First-principles data

Q: What does r2SCAN0 give for FeB-type YNi?
A: The ΔHf is -0.24 eV atom⁻¹.

Q: What does OFR2 give for cubic Cd4As2Br3 [Pa-3]?
A: The lattice parameter a is 12.598 angstrom.
In experiments on it, a = 12.625 Å (150 K, diffraction).

Task: estimate the HSE06+D3 result for hcp erbium.
Answer: average volume per atom 29.8 A^3/atom
Experimentally, it has a volume of 30.50 Å³/atom (43 K, diffraction).

Q: What does GGA-PBEsol give for cubic zirconia?
A: The lattice parameter a is 5.064 angstrom.
In the lab, ZrO2 (Fm-3m) shows a = 5.124 Å (cubic).

Task: estimate the HSE result for Ni31Si12 [P321].
Answer: net magnetic moment μ 0.00 Bohr magnetons per atom

Q: What does revTPSS give for cubic Ce3Pd3Bi4 [I-43d]?
A: The longitudinal sound speed is 3.65 km s⁻¹, the transverse sound velocity is 1.97 km s⁻¹ and the Debye temperature (ΘD) is 226 K.

Task: estimate the r2SCANh result for Li2CdGeS4 [Pmn21].
Answer: calculated smallest direct gap 3.49 eV
Experimentally, it has an optical gap of 3.1 eV (at an unstated temperature, by diffuse reflectance).

Q: What does vdW-DF2 give for chalcopyrite zinc germanium arsenide?
A: The C33 is 73.2 GPa, the C44 is 39.1 GPa and the C66 is 38.0 GPa.

Task: estimate the r2SCAN+rVV10 result for chalcopyrite copper gallium diselenide.
Answer: calculated smallest direct gap 0.60 eV
When it is measured, the band gap is 1.68 eV (bulk).

Task: estimate the optB86b-vdW result for hexagonal Nd3Ni13B2 [P6/mmm] (remark: 4f moments left out).
Answer: net magnetic moment μ 0.06 Bohr magnetons per atom
In experiments on Nd3Ni13B2 (phase not stated), the saturation moment per atom is 0.381 μB (4.2 K, at 9 T).

Task: estimate the rVV10 result for rhombohedral LaIr3 [R-3m].
Answer: average volume per atom 19.4 A^3/atom

Q: What does PBE+D3 give for C14 Laves phase TaFe2?
A: The average volume per atom is 12.5 A^3/atom.

Task: estimate the r2SCANh result for corundum-type titanium(III) oxide.
Answer: average volume per atom 10.4 A^3/atom
Experiment gives Ti2O3 (R-3c) a volume of 10.44 Å³/atom (diffraction).

Task: estimate the HSE result for B3 beryllium sulfide.
Answer: ΔHf -1.20 eV atom⁻¹
In the lab, it shows a formation enthalpy of -1.22 eV/atom (sphalerite, powder).

Task: estimate the r2SCANh result for α-tin monosulfide.
Answer: ΔHf -0.48 eV atom⁻¹
As measured, SnS (Pnma) has a formation enthalpy of -100 kJ/mol (298 K).

Q: What does HSE06, corrected for spin-orbit coupling give for orthorhombic Ba2BiInSe5 [Cmc21]?
A: The calculated band-gap energy is 1.68 eV.
As measured, it has an optical gap of 1.4 eV (powder, 298 K, diffuse reflectance).